Computed values

ordered SnS1.5Te0.5 in No. 156, Bi(Te), sublattice concentration 1/4; PBE+D3(BJ); cell parameter a 3.733 angstrom; lattice constant c 12.50 angstrom; average bond length at the dopant site (3 nearest neighbors) 2.968 angstrom; per-atom volume change ΔV/V0 1.926 %
Co2 Fe5 in No. 69; PBE; cell parameter a 2.837 angstrom; unit cell dimension b 4.030 angstrom; lattice constant c 28.16 angstrom
ordered Sn0.25Ge0.375Si0.375 in No. 8; PBE; cell parameter a 13.85 angstrom; unit cell dimension b 4.098 angstrom; lattice constant c 7.236 angstrom; conventional unit cell angle β 99.96 °
Fe, (001) slab, around 8 Å in thickness; PBEsol (remark: doubtful); cell parameter a 2.406 angstrom; average nearest-neighbor distance 2.368 angstrom; geometric thickness (center to center of the outermost atoms) 6.745 angstrom
HfTiSi2 in P21/m; PBE; cell parameter a 5.143 angstrom; unit cell dimension b 3.715 angstrom; lattice constant c 6.750 angstrom
ordered Hf0.5Ti0.5SeTe in No. 6; r2SCAN+D3(BJ); cell parameter a 6.445 angstrom; unit cell dimension b 3.755 angstrom; lattice constant c 6.503 angstrom; crystal density 6.748 g/cm^3; average nearest-neighbor distance 2.653 angstrom; conventional unit cell angle β 90.04 °
InGa3B2P6 in P3m1; PBEsol; cell parameter a 3.654 angstrom; lattice constant c 18.55 angstrom
ordered PbSe0.5Te0.5 in No. 166, Bi(Pb), sublattice concentration 1/14; PBEsol; cell parameter a 4.426 angstrom; lattice constant c 21.78 angstrom; average bond length at the dopant site (6 nearest neighbors) 3.072 angstrom; per-atom volume change ΔV/V0 -0.104 %
Ag1 In3 Na2 S6 in No. 12, As(S) (site 2 of 2), sublattice concentration 1/18; PBEsol; cell parameter a 6.573 angstrom; unit cell dimension b 11.38 angstrom; lattice constant c 6.860 angstrom; average bond length at the dopant site (6 nearest neighbors) 2.771 angstrom; per-atom volume change ΔV/V0 0.851 %
Mo1 N1 Ti1 in No. 119, C(N) (next to 2 Mo and 4 Ti), 10% C-doped, under +0.8% (001) epitaxial strain; PBE; cell parameter a 4.280 angstrom; lattice constant c 8.007 angstrom; average bond length at the dopant site (6 nearest neighbors) 2.112 angstrom; per-atom volume change ΔV/V0 0.687 %
C1 Ge1 Si1 Sn1 in No. 156, As(Sn), sublattice concentration 1/9; PBEsol; cell parameter a 3.701 angstrom; lattice constant c 6.142 angstrom; average bond length at the dopant site (3 nearest neighbors) 2.174 angstrom; per-atom volume change ΔV/V0 -0.643 %
O6 Sc2 Sn1 Zn1 in No. 146, N(O) (site 2 of 2), 8.33% N-doped; PBEsol; cell parameter a 5.340 angstrom; lattice constant c 14.26 angstrom; average bond length at the dopant site (4 nearest neighbors) 2.169 angstrom; per-atom volume change ΔV/V0 0.819 %
LiCoAs in P4/nmm; PBEsol; cell parameter a 3.691 angstrom; lattice constant c 6.067 angstrom
wurtzite ZnSe in P63mc, Sb substituting for Se, under +2% of biaxial strain in the (0001) plane, 1 in 18; PBE; cell parameter a 4.131 angstrom; lattice constant c 6.616 angstrom; average bond length at the dopant site (4 nearest neighbors) 2.599 angstrom; per-atom volume change ΔV/V0 0.772 %
Ag1 Al4 Co1 in No. 166, Zn(Co), sublattice concentration 1/4; PBE; cell parameter a 4.162 angstrom; lattice constant c 20.85 angstrom; average bond length at the dopant site (8 nearest neighbors) 2.606 angstrom; per-atom volume change ΔV/V0 1.920 %
kyanite (Al2SiO5) in P-1, Sn substituting for Al (site 2 of 4), 1 in 8; PBE; cell parameter a 5.758 angstrom; unit cell dimension b 7.322 angstrom; lattice constant c 8.071 angstrom; average bond length at the dopant site (6 nearest neighbors) 2.189 angstrom; per-atom volume change ΔV/V0 5.517 %
Ba3 Hf2 O9 Sn1 in No. 164, N(O) (next to 2 Hf), sublattice concentration 1/18; PBEsol; cell parameter a 5.873 angstrom; lattice constant c 7.213 angstrom; average bond length at the dopant site (2 nearest neighbors) 2.143 angstrom; per-atom volume change ΔV/V0 0.650 %
C3 Ta2 Zr1 in No. 59, N(C) (next to 2 Ta and 4 Zr), 8.33% N-doped; r2SCAN; cell parameter a 3.207 angstrom; unit cell dimension b 4.532 angstrom; lattice constant c 9.628 angstrom; average bond length at the dopant site (6 nearest neighbors) 2.305 angstrom; per-atom volume change ΔV/V0 -0.496 %
NiSi in Pmmn, Zn substituting for Ni, 1 in 16; PBEsol; cell parameter a 2.956 angstrom; unit cell dimension b 3.306 angstrom; lattice constant c 4.694 angstrom; average bond length at the dopant site (10 nearest neighbors) 2.525 angstrom; per-atom volume change ΔV/V0 1.513 %
orthorhombic Ba2SiO4, Sn(Si), sublattice concentration 1/4; PBEsol; cell parameter a 7.544 angstrom; unit cell dimension b 5.888 angstrom; lattice constant c 10.36 angstrom; average bond length at the dopant site (4 nearest neighbors) 1.946 angstrom; per-atom volume change ΔV/V0 5.181 %
LiPd2Sn in Fm-3m, Zn substituting for Li, 1 in 8; r2SCAN; cell parameter a 6.303 angstrom; average bond length at the dopant site (8 nearest neighbors) 2.675 angstrom; per-atom volume change ΔV/V0 0.444 %
c-BAs; PBEsol; cell parameter a 4.778 angstrom; crystal density 5.222 g/cm^3; average nearest-neighbor distance 2.069 angstrom; smallest interatomic separation 2.069 angstrom; vs experiment: a = 4.774 Å (zinc blende, single crystal, 100 K, single-crystal XRD), density 5.22 g/cm³
face-centered cubic Ti; PBEsol; cell parameter a 4.057 angstrom; crystal density 4.763 g/cm^3; average nearest-neighbor distance 2.868 angstrom; smallest interatomic separation 2.868 angstrom; vs experiment: Ti (P63/mmc): density 4.5 g/cm³ (wire); Ti (fcc, Fm-3m): a = 4.02 Å (film, nanostructure, nanocrystalline, initial growth stage, ion-beam sputtered)
2H-SiC, B(C), sublattice concentration 1/18; r2SCAN; cell parameter a 3.084 angstrom; lattice constant c 5.082 angstrom; average bond length at the dopant site (4 nearest neighbors) 1.938 angstrom; per-atom volume change ΔV/V0 1.322 %
Ca1 Hg1 O1 S1 in No. 186, In(Ca), (0001) biaxial strain ε∥ = +1.6% (ordered-cell indexing), 1 of 8 sublattice sites; PBEsol; cell parameter a 3.895 angstrom; lattice constant c 12.02 angstrom; average bond length at the dopant site (3 nearest neighbors) 2.215 angstrom; per-atom volume change ΔV/V0 0.143 %
Al8 Ta1 Ti1 in No. 10; PBE; cell parameter a 5.125 angstrom; unit cell dimension b 2.940 angstrom; lattice constant c 11.30 angstrom; crystal density 4.386 g/cm^3; average nearest-neighbor distance 2.795 angstrom; conventional unit cell angle β 98.68 °
Al2 Ga1 In3 N6 in No. 157; PBEsol; cell parameter a 5.755 angstrom; lattice constant c 5.465 angstrom
β-SnTe; PBEsol; cell parameter a 6.278 angstrom; vs experiment: a = 6.298 Å (cubic)
ordered Zr0.25Ti0.75O2 in No. 3; r2SCAN; cell parameter a 4.669 angstrom; unit cell dimension b 5.563 angstrom; lattice constant c 4.978 angstrom
Ga1 N3 Sc1 Y1 in No. 156, C(N) (next to 3 Ga and 3 Sc), sublattice concentration 1/12; PBE; cell parameter a 3.291 angstrom; lattice constant c 7.744 angstrom; average bond length at the dopant site (6 nearest neighbors) 2.269 angstrom; per-atom volume change ΔV/V0 0.987 %
Al2 Mg1 S2 Se2 in No. 166, Bi(Se), (0001) biaxial strain ε∥ = -2.4% (ordered-cell indexing), 1 of 8 sublattice sites; PBE+D3(BJ); cell parameter a 3.694 angstrom; lattice constant c 38.82 angstrom; average bond length at the dopant site (3 nearest neighbors) 2.733 angstrom; per-atom volume change ΔV/V0 2.691 %
PtNi3Al4 in P4/mmm, Ga substituting for Ni (site 1 of 2), 1 in 12; PBE; cell parameter a 2.932 angstrom; lattice constant c 12.14 angstrom; average bond length at the dopant site (8 nearest neighbors) 2.638 angstrom; per-atom volume change ΔV/V0 2.128 %